DFT results

A (101̄0)-oriented slab of TiNbNi₂Zn₂ (about 15 Å thick) was studied in DFT-LDA, where its D(E) averaged from about 0.2 eV below to about 0.2 eV above EF equals 0.757 states/eV per atom.

Within hybrid DFT (HSE06), zero-dimensional perovskite Cs₄PbBr₆ (space group R3̄c) is found to have a computed widest band gap in the vicinity of the Fermi level of 4.771 eV and a computed E_LUMO − E_HOMO of 4.771 eV. In the lab, it shows an optical gap of 3.94 eV (single crystal, 295 K, optical absorption).

Within DFT (PBEsol), the (100) surface of Cd4ZnS4Te (space group I-4m2) (4.1 Å film) is found to have an electron affinity (EA) of 3.74 eV.

Within hybrid DFT (HSE06), the (010) surface of CdGePAs (space group Cc) (8.2 Å film) is found to have an electron affinity (EA) of 4.21 eV.

SrHg₂InBi (space group C2/m) was studied in hybrid DFT (HSE06), where its computed energy band gap equals 0.00 eV.

Within hybrid DFT (HSE06), Pd substituting for Mo in scheelite-type BaMoO4 (space group I41/a) (1 in 4) is found to have a substitution energy E_sub of 11.92 eV.

The (100) surface of Mg₂Ag₂In (space group P4/mbm) (3.8 Å film) was studied in DFT (r2SCAN), where its work function equals 3.86 eV.

Within DFT (PBEsol), Zn substituting for Ag in La5AgSn2 (space group I4/mmm) (1 in 4) is found to have a D(E) averaged from about 0.4 eV below to about 0.4 eV above EF of 1.059 states/eV per atom.

Y₃Sc₇ (space group C2/m) was studied in hybrid DFT (HSE06), where its D(E) averaged from about 0.2 eV below to about 0.2 eV above EF equals 1.479 states/eV per atom.

Ca₄MnHgO₆ (space group C2/m) was studied in DFT (r2SCAN), where its maximum site-projected spin moment equals 4.298 Bohr magnetons.

Within EAM (force field), W₄Mo₃ (space group R3m) (remark: without LO-TO splitting) is found to have a highest phonon wavenumber at q = 0 (without LO–TO splitting) of 246 cm^-1.

Within HISS, sodium on the silver site (5-fold site) in Ag₆SiSO₈ (space group I4₁/amd) (1 in 12) (remark: doubtful) is found to have a computed widest band gap in the vicinity of the Fermi level of 2.015 eV.